When MgGeTeO6 (#149) is calculated with r²SCAN, the elastic constant C33 is 174.9 GPa, the elastic constant C44 is 61.74 GPa, the Poisson's ratio (Hill average) is 0.258, the longitudinal speed of sound in a polycrystal is 6.725 km/s, the transverse speed of sound in a polycrystal is 3.840 km/s and the elastic Debye temperature is 575.3 K.

We ran PET-OMAD-S (machine-learned potential) on ZnAuAlTe4 (#82) and found that its bulk modulus is 39 GPa.

We ran r2SCAN+rVV10 on PbS (Cmcm) and found that its median energy of the optical transitions is 3.553 eV.

When K2SnAs2 (#72) (+1.6% uniaxial strain along [010], other dimensions held) is calculated with HSE06, the mean distance to the nearest neighbour is 2.953 Å, the shortest distance from K to its first shell of neighbours is 3.433 Å and the longest distance from K to its first shell of neighbours is 4.174 Å.

We ran LDA on Sc4Bi3Te (#65) (remark: doubtful: it includes the strain energy of another functional's geometry) and found that its formation energy is -0.90 eV per atom.

We ran r²SCAN on TiInSn (#63) (on the lattice of ZrInSn) and found that its density of states within about 0.2 eV of the Fermi level is 0.617 states/eV per atom.

We ran LDA on Li7Al (#2) and found that its bulk modulus is 24 GPa.

When MgCd2HgTe4 (#156) is calculated with PBEsol (remark: without LO-TO splitting), the highest zone-center phonon frequency is 254 cm⁻¹.

When C5H13N3O3 (#2) (-1% biaxial strain in the (001) plane) is calculated with r2SCAN+rVV10 (remark: doubtful), the hole mass (harmonic mean over directions) is 8.150 m_e.

When Ti3S4Te2 (#164) (-2.25% biaxial strain in the (0001) plane) is calculated with mBEEF, the density of states within about 0.2 eV of the Fermi level is 0.369 states/eV per atom.

When Ta4MoSSe9 (#160) is calculated with r2SCAN+rVV10, the volume is 21.6 Å³ per atom.

We ran HSEsol on β-W-type Nb3In and found that its calculated band gap is 0.00 eV. In experiments on Nb3In (Pm-3n), the band gap is 0 eV (a metal, no gap).

When LaNi2Ge (#63) (+1.6% biaxial strain in the (001) plane, other dimensions held) is calculated with HSE06, the calculated band gap is 0.00 eV.

We ran HSE06 on Mg3Cd3S4Se2 (P3m1) (-1.5% biaxial strain in the (0001) plane) and found that its calculated band gap is 2.30 eV.

We ran optB86b-vdW on CoPd2PtTe6 (#148) and found that its density of states within about 0.2 eV of the Fermi level is 0.504 states/eV per atom.

When enargite-type Cu3PSe4 (+1% uniaxial strain along [100]) is calculated with r²SCAN, the volume is 20.5 Å³ per atom. Measurements on unstrained Cu3PSe4 (Pmn21) find a volume of 20.39 Å³/atom (diffraction).

When Hf2Ge (#140) (-3% uniaxial strain along [110]) is calculated with r²SCAN, the lattice constant a is 6.527 Å, the lattice constant c is 5.328 Å, the density is 12.58 g/cm³, the mean distance to the nearest neighbour is 2.757 Å, the shortest distance from Ge to its first shell of neighbours is 2.664 Å and the longest distance from Ge to its first shell of neighbours is 2.830 Å. Experimentally, unstrained Hf2Ge (CuAl2 type, I4/mcm) has a = 6.574, c = 5.361 Å.

We ran r²SCAN on TaPd9Ga2 (#139) (I4/mmm order with 67% unlike pairs) and found that its density of states within about 0.4 eV of the Fermi level is 0.426 states/eV per atom and its energy relative to the P4/mmm order is 23.36 meV/atom.

We ran PBEsol on Sn3Ge2SiN8 (#160) and found that its hole mass (harmonic mean over directions) is 0.644 m_e.

When MoAgCl6 (#148) is calculated with PBEsol, the formation energy is -0.78 eV per atom.

When Ta3Ni (Cmmm) (at 8 GPa) is calculated with PBEsol+SOC, the density of states within about 0.2 eV of the Fermi level is 0.954 states/eV per atom and the mean Fermi velocity is 3.808 10⁵ m/s.

When Hf3NbSe7Te (#156) is calculated with r2SCAN+rVV10, the density of states within about 0.4 eV of the Fermi level is 0.256 states/eV per atom.

We ran PBEsol on Y2Ti2Rh3 (R-3m) and found that its volume is 19.5 Å³ per atom.

We ran r2SCAN+rVV10 on Ru11Si5 (#221) and found that its formation energy is -0.20 eV per atom.